First-principles data

Compound, Symmetry, System, Functional, Result, measured
Ga4 In1 N6 Y1, "P3m1, No. 156", -1.5% biaxial strain parallel to (0001), DFT-PBEsol, a 3.275 Å; cell parameter along the c axis 16.50 Å; mass density 6.141 g/cm³; mean NN distance 1.974 Å; shortest center-to-vertex distance in the Ga coordination polyhedron 1.922 Å; maximum first-shell bond length around gallium 1.994 Å, -
Ge1 Ni1 Pt1 Si1, "Pmn21, No. 31", -3% [010] uniaxial strain, DFT-PBEsol, a 3.572 Å; unit-cell parameter b 5.344 Å; cell parameter along the c axis 5.869 Å; mass density 10.51 g/cm³; mean NN distance 2.401 Å; shortest center-to-vertex distance in the Ni coordination polyhedron 2.390 Å, -
SnMoTe4, P21/m, at 4 GPa, PBE+D3(BJ), a 6.328 Å; mass density 8.113 g/cm³; maximum first-shell bond length around tin 3.227 Å, -
Gd1 Ir1 Sn1, "Pnma, No. 62", -, PBE+U, a 7.101 Å; unit-cell parameter b 4.589 Å; cell parameter along the c axis 8.092 Å, -
N2 Ti1 W1, "P-6m2, No. 187", under 2 GPa pressure, DFT-PBEsol, a 2.861 Å; cell parameter along the c axis 5.403 Å; mass density 11.26 g/cm³; mean NN distance 2.125 Å; average nearest-neighbor distance at the 6-coordinate W site 2.116 Å, -
B2 Co1 Fe1, "Pmn21, No. 31", -0.5% biaxial strain parallel to (010), DFT-PBE, a 2.976 Å; unit-cell parameter b 5.349 Å; cell parameter along the c axis 3.939 Å; mass density 7.225 g/cm³; mean NN distance 1.955 Å; shortest center-to-vertex distance in the Fe coordination polyhedron 2.123 Å, -
Ag1 Al1 Cd2 Te4, "Pmm2, No. 25", -, DFT-r2SCAN, a 4.526 Å; unit-cell parameter b 9.099 Å; cell parameter along the c axis 6.453 Å; mass density 5.437 g/cm³; mean NN distance 2.690 Å, -
Hf4 N7 Ti3, "R-3m, No. 166", +3% [0001] uniaxial strain, DFT-r2SCAN, a 3.104 Å; cell parameter along the c axis 54.77 Å; mass density 10.42 g/cm³; mean NN distance 2.204 Å; shortest center-to-vertex distance in the Hf coordination polyhedron 2.230 Å; maximum first-shell bond length around hafnium 2.263 Å, -
trigonal K3NaCr2O8, -, -, DFT-PBEsol, a 5.823 Å; cell parameter along the c axis 7.485 Å; mass density 2.813 g/cm³; mean NN distance 1.915 Å; shortest center-to-vertex distance in the K coordination polyhedron 2.568 Å; maximum first-shell bond length around potassium 2.894 Å, "a = 5.857, c = 7.521 Å (diffraction), density = 2.767 g/cm³ (hexagonal)"
Al4 Cu15, "P4/mmm, No. 123", +4.5% biaxial strain parallel to (001), DFT-r2SCAN, a 3.775 Å; cell parameter along the c axis 16.55 Å; mass density 7.473 g/cm³; mean NN distance 2.498 Å; shortest center-to-vertex distance in the Cu coordination polyhedron 2.390 Å; maximum first-shell bond length around copper 2.669 Å, -
hexagonal MoP, -, -1.5% biaxial strain parallel to (0001), DFT-PBEsol, a 3.161 Å; cell parameter along the c axis 3.204 Å; mass density 7.604 g/cm³; mean NN distance 2.428 Å; shortest center-to-vertex distance in the Mo coordination polyhedron 2.428 Å; maximum first-shell bond length around molybdenum 2.428 Å, "unstrained MoP (WC type, hexagonal, P-6m2): a = 3.23, c = 3.207 Å; unstrained MoP (hexagonal, P-6m2): density = 7.34 g/cm³ (298 K)"
Cu6 Ga1 Sn1, "Pmm2, No. 25", -0.8% biaxial strain parallel to (001), DFT-PBEsol, a 4.206 Å; unit-cell parameter b 5.297 Å; cell parameter along the c axis 4.618 Å; mass density 9.194 g/cm³; mean NN distance 2.555 Å; shortest center-to-vertex distance in the Sn coordination polyhedron 2.648 Å, -
Se4 Ta1 W1, "P-3m1, No. 164", +1% biaxial strain parallel to (0001), r2SCAN+D3(BJ), a 3.410 Å; cell parameter along the c axis 25.88 Å; mass density 8.677 g/cm³; mean NN distance 2.569 Å; shortest center-to-vertex distance in the W coordination polyhedron 2.553 Å; maximum first-shell bond length around tungsten 2.554 Å, "unstrained W0.50Ta0.50Se2 (alloy, CdCl2 type, R-3m): density = 8.999 g/cm³ (powder, X-ray density)"
Mn1 Mo4 Si3, "I4/mcm, No. 140", -, DFT-PBE, a 9.574 Å; cell parameter along the c axis 4.842 Å, -
Ba2TiSnO6, Amm2, +2.4% uniaxial strain along [100], DFT-PBEsol, a 8.236 Å; unit-cell parameter b 5.731 Å; cell parameter along the c axis 5.749 Å; mass density 6.576 g/cm³; mean NN distance 2.128 Å; shortest center-to-vertex distance in the Sn coordination polyhedron 2.027 Å, -
Al1 O3 Sc1, "I4/mcm, No. 140", under 4 GPa pressure, DFT-PBEsol, a 5.064 Å; cell parameter along the c axis 7.145 Å; mass density 4.348 g/cm³; mean NN distance 1.899 Å; shortest center-to-vertex distance in the Al coordination polyhedron 1.786 Å; maximum first-shell bond length around aluminum 1.873 Å, "Al1 O3 Sc1 (perovskite, Pnma) at ambient pressure: density = 4.28 g/cm³"
Bi1 Li2 Nb1 O6, "P4/m, No. 83", under 8 GPa pressure, DFT-r2SCAN, a 5.377 Å; cell parameter along the c axis 3.955 Å; mass density 5.981 g/cm³; mean NN distance 2.041 Å; shortest center-to-vertex distance in the Li coordination polyhedron 2.352 Å; maximum first-shell bond length around lithium 2.352 Å, -
B2 HfRu, -, -, DFT-PBEsol, a 3.210 Å; mass density 14.03 g/cm³; mean NN distance 2.780 Å, a = 3.225 Å (diffraction)
As2 Ba2 O2 Zn3, "I4/mmm, No. 139", -, DFT-PBEsol, a 4.150 Å; cell parameter along the c axis 19.52 Å; mass density 6.448 g/cm³; mean NN distance 2.431 Å; shortest center-to-vertex distance in the O coordination polyhedron 2.075 Å; maximum first-shell bond length around oxygen 2.075 Å, a = 4.22 Å
Be2 F6 Zn1, "C222, No. 21", +2.4% biaxial strain parallel to (001), DFT-r2SCAN, a 5.120 Å; unit-cell parameter b 9.585 Å; cell parameter along the c axis 5.508 Å; mass density 2.425 g/cm³; mean NN distance 1.587 Å; shortest center-to-vertex distance in the Be coordination polyhedron 1.545 Å, -
Cd4 S1 Se1 Te2, "Pm, No. 6", under 0.5 GPa pressure, DFT-PBE, a 6.281 Å; unit-cell parameter b 4.466 Å; cell parameter along the c axis 8.960 Å; mass density 5.390 g/cm³; mean NN distance 2.664 Å; shortest center-to-vertex distance in the Cd coordination polyhedron 2.568 Å, -
tetragonal Fe2As, P4/nmm, +1.5% biaxial strain in the (001) plane, DFT-PBE, a 3.725 Å; cell parameter along the c axis 5.717 Å; mass density 7.813 g/cm³; mean NN distance 2.411 Å; shortest center-to-vertex distance in the As coordination polyhedron 2.398 Å; maximum first-shell bond length around arsenic 2.647 Å, "unstrained Fe2As (P4/nmm): a = 3.628, c = 5.978 Å (295 K, powder X-ray diffraction)"
Cu6Ir3Pt, P-6m2, +2.4% biaxial strain in the (0001) plane, DFT-PBEsol, a 2.711 Å; cell parameter along the c axis 20.77 Å; mass density 14.48 g/cm³; mean NN distance 2.561 Å; shortest center-to-vertex distance in the Cu coordination polyhedron 2.507 Å; maximum first-shell bond length around copper 2.711 Å, -
Ba2RuNbO6, P4/mmm, -, DFT-PBE, a 4.099 Å; cell parameter along the c axis 8.095 Å; mass density 6.895 g/cm³; mean NN distance 2.173 Å; shortest center-to-vertex distance in the O coordination polyhedron 1.971 Å; maximum first-shell bond length around oxygen 2.077 Å, -
C4 Ge2 Si3 Sn3, "Cm, No. 8", +1% biaxial strain parallel to (001), DFT-PBEsol, a 13.68 Å; unit-cell parameter b 3.514 Å; cell parameter along the c axis 8.481 Å; mass density 5.391 g/cm³; mean NN distance 2.056 Å; shortest center-to-vertex distance in the Ge coordination polyhedron 2.295 Å, -
In1 N2 Sc1, "R-3m, No. 166", -0.8% biaxial strain parallel to (0001), DFT-PBEsol, a 3.223 Å; cell parameter along the c axis 15.62 Å; mass density 6.659 g/cm³; mean NN distance 2.252 Å; shortest center-to-vertex distance in the In coordination polyhedron 2.311 Å; maximum first-shell bond length around indium 2.311 Å, -
Bi9 Ni1 Tm5, "P4/n, No. 85", -, DFT-PBE, a 9.783 Å; cell parameter along the c axis 8.991 Å, -
K1 S2 Y1, "R-3m, No. 166", -, DFT-PBE, a 4.053 Å; cell parameter along the c axis 22.08 Å; mass density 3.047 g/cm³; mean NN distance 2.880 Å; shortest center-to-vertex distance in the S coordination polyhedron 2.771 Å; maximum first-shell bond length around sulfur 2.771 Å, "a = 4.022, c = 21.856 Å (NaFeO2 type)"
Br7 Cl1 Ta1 Y1, "P1, No. 1", +1.2% biaxial strain parallel to (100), PBE+D3(BJ), a 6.483 Å; unit-cell parameter b 6.627 Å; cell parameter along the c axis 7.873 Å; mass density 4.413 g/cm³; mean NN distance 2.537 Å; shortest center-to-vertex distance in the Cl coordination polyhedron 2.404 Å, -
HfTa3C4, C2/m, +1% biaxial strain in the (100) plane, DFT-r2SCAN, a 10.51 Å; unit-cell parameter b 3.216 Å; cell parameter along the c axis 5.568 Å; mass density 13.80 g/cm³; mean NN distance 2.245 Å; shortest center-to-vertex distance in the Ta coordination polyhedron 2.233 Å, -
V2Cr2W2Si5, Ibam, -, DFT-PBE, a 7.634 Å; unit-cell parameter b 15.95 Å; cell parameter along the c axis 4.790 Å, -
monoclinic AgSbS2, "C2/c, No. 15", +0.75% [001] uniaxial strain, DFT-r2SCAN, a 12.76 Å; unit-cell parameter b 4.599 Å; cell parameter along the c axis 13.36 Å; mass density 5.035 g/cm³; mean NN distance 2.456 Å; shortest center-to-vertex distance in the Ag coordination polyhedron 2.390 Å, "AgSbS2 (C2/c): a = 12.859, c = 13.227 Å (295 K, powder XRD, on the paper's own axes); unstrained AgSbS2 (miargyrite, C2/c): density = 5.2 g/cm³"